Calculated properties

At the DFT (PBEsol) level, K2NiF4-type Sr₂SnO₄ (I4/mmm, tetragonal) (remark: without LO-TO splitting) shows a highest zone-center phonon frequency of 698 cm-1.
According to SCAN, KRuSn₂O₆ (P4/mmm, tetragonal) (remark: doubtful) has a mean electron effective mass of 0.97 m_e.
According to PET-MAD-S 1.6+D3(BJ) (machine-learned potential), ordered Na₀.₇₅Li₀.₂₅S (P-3m1, trigonal) ((0001)-plane biaxial strain: +2.4%) has a volume of 21 Å³/atom.
According to DFT (PBE), SrCo2P2 (I4/mmm) has a net magnetic moment of 0.1 μB/atom.
According to optB88-vdW, TiSSe (R3m, rhombohedral) (remark: doubtful) has a density of states within about 0.2 eV of the Fermi level of 0.291 states/eV per atom.
At the PET-OMat-S (machine-learned potential) level, CoSe (P63/mmc) (at 4 GPa) shows a lowest optical phonon at the zone centre (negative if imaginary) of 99.04 cm⁻¹.
According to PET-OMAD-S (machine-learned potential), half-Heusler NbCoSb ((001)-plane biaxial strain: +2.4%) has an energy relative to the unstrained cell of 15.23 meV/atom and a mean in-plane stress, positive in tension of 5.816 GPa.
At the DFT (r2SCAN) level, HfTi2NbSi4 (Pmmm) (+2.4% biaxial strain in the (001) plane) shows a lattice constant a of 3.745 Å, a lattice constant b of 4.605 Å, a lattice constant c of 7.398 Å, a density of 6.241 g/cm³, a mean distance to the nearest neighbour of 2.621 Å and a shortest distance from Nb to its first shell of neighbours of 2.608 Å.
At the MS2 level, an isolated sheet of HfSnSe₂Te₂ (biaxially strained in plane by +1%) shows a density of states within about 0.2 eV of the Fermi level of 0.245 states/eV per atom.
At the PBE+rVV10L level, ordered Sn₀.₁₂₅Ge₀.₈₇₅ (Cm, monoclinic) shows a density of states within about 0.2 eV of the Fermi level of 0.046 states/eV per atom.
At the PET-OMat-S (machine-learned potential) level, MnZnPI (Cm, monoclinic) ((010)-plane biaxial strain: +2.25%, cell clamped out of plane) (remark: doubtful) shows an energy relative to the unstrained cell of 5.318 meV/atom and a mean in-plane stress, positive in tension of 1.325 GPa.
At the DFT (r2SCAN) level, ReMnPt₄Ga₂ (R-3m, rhombohedral) (at 1.5 GPa) shows a calculated band gap of 0.0 eV.
According to PET-MAD-S 1.6 (machine-learned potential), Hf₄CN₃ (Cmmm, orthorhombic) ((001)-plane biaxial strain: -0.5%) has an energy relative to the unstrained cell of 0.855 meV/atom and a mean in-plane stress, positive in tension of -2.325 GPa.
According to DFT (PBEsol), ordered Hf₀.₂₅Ti₀.₂₅Zr₀.₅O₂ (I-42m, tetragonal) ((100)-plane biaxial strain: +1%) has a mean electron effective mass of 2.92 m_e.
According to DFT (PBEsol), Au3In2 (P-3m1) has a density of states within about 0.2 eV of the Fermi level of 0.288 states/eV per atom.
According to DFT (PBEsol), Hg₃AsSe₄I (P6₃mc, hexagonal) has a lattice constant a of 7.742 Å, a lattice constant c of 9.902 Å, a density of 7.233 g/cm³, a mean distance to the nearest neighbour of 2.580 Å, a shortest distance from Se to its first shell of neighbours of 2.428 Å and a longest distance from Se to its first shell of neighbours of 2.659 Å. Experiment gives Hg3AsSe4I (P63mc) a = 7.705, c = 10.001 Å (single crystal, 293 K, single-crystal X-ray diffraction).
According to DFT (LDA), Ni (Fm-3m) (no spin) (remark: doubtful: it includes the strain energy of another functional's geometry) has an energy relative to the ferromagnetic start of 37.13 meV per Ni atom.
According to PBE+D4, ordered Cd₀.₇₅Zn₀.₂₅Te₀.₅Se₀.₅ (Pm, monoclinic) ((001)-plane biaxial strain: -0.75%) has a mean electron effective mass of 0.06 m_e.
According to DFT (r2SCAN), Ga₃P₂Sb (P3m1, trigonal) ((0001)-plane biaxial strain: -1%) has a lattice constant a of 3.973 Å, a lattice constant c of 9.914 Å, a density of 4.815 g/cm³, a mean distance to the nearest neighbour of 2.395 Å, a shortest distance from Ga to its first shell of neighbours of 2.344 Å and a longest distance from Ga to its first shell of neighbours of 2.641 Å.
At the DFT (r2SCAN) level, NiAs-type NiBi (P6₃/mmc, hexagonal) shows a volume of 19 Å³/atom.
According to MACE-MPA-0+D3(BJ) (machine-learned potential), Na₄SnO₃ (Cc, monoclinic) ((100)-plane biaxial strain: -1.6%) has a volume of 16 Å³/atom.
At the PET-OMat-S (machine-learned potential) level, GaNbCGe (P3m1, trigonal) shows a volume of 17 Å³/atom.
At the Tersoff (force field) level, Si₆C (R3m, rhombohedral) (uniaxial strain ∥ [11-20]: -2.25%) shows an energy relative to the unstrained cell of 4.823 meV/atom and a uniaxial stress, positive in tension of -4.063 GPa.
According to DFT (PBE), ordered Cd₀.₅Zn₀.₅Te (R3m, rhombohedral) has a volume of 33 Å³/atom.
At the DFT (PBE) level, ScGaN2 (R-3m) (-1.5% uniaxial strain along [0001]) shows a lattice constant a of 3.150 Å, a lattice constant c of 14.73 Å, a density of 5.616 g/cm³, a mean distance to the nearest neighbour of 2.182 Å, a shortest distance from N to its first shell of neighbours of 2.171 Å and a longest distance from N to its first shell of neighbours of 2.218 Å.
At the DFT (PBE) level, L12 NbZn₃ shows an elastic constant C44 of 90.99 GPa, a Poisson's ratio (Hill average) of 0.257, a longitudinal speed of sound in a polycrystal of 5.345 km/s, a transverse speed of sound in a polycrystal of 3.056 km/s and an elastic Debye temperature of 408.1 K.
At the SevenNet-0 (machine-learned potential) level, NbMo3 (P4/mmm) shows a volume of 16 Å³/atom.
According to DFT (PBEsol), Mo3TlTe3 (P63/m) has a volume of 25 Å³/atom. In the lab, it shows a volume of 25.20 Å³/atom (diffraction).
According to DFT (r2SCAN), Hf₃Nb₂Mo₃N₈ (Pm, monoclinic) (uniaxial strain ∥ [100]: +3%) has a density of states within about 0.4 eV of the Fermi level of 0.386 states/eV per atom.
At the DFT (PBE) level, Ge₂Si (C2/m, monoclinic) ((001)-plane biaxial strain: +1%, cell clamped out of plane) shows an energy relative to the unstrained cell of 2.386 meV/atom and a mean in-plane stress, positive in tension of 1.650 GPa.
According to SevenNet-0 (machine-learned potential), Co₃Cu₄Pt (P3m1, trigonal) has a shear modulus (Hill average) of 46.95 GPa, a Young's modulus (Hill average) of 128.4 GPa, an elastic constant C11 of 263.6 GPa, an elastic constant C12 of 171.6 GPa, an elastic constant C13 of 82.72 GPa and an elastic constant C33 of 261.0 GPa.
According to PET-OMAD-S (machine-learned potential), thiospinel CuIr₂S₄ ((001)-plane biaxial strain: -1.5%) has an energy relative to the unstrained cell of 4.348 meV/atom and a mean in-plane stress, positive in tension of -2.993 GPa.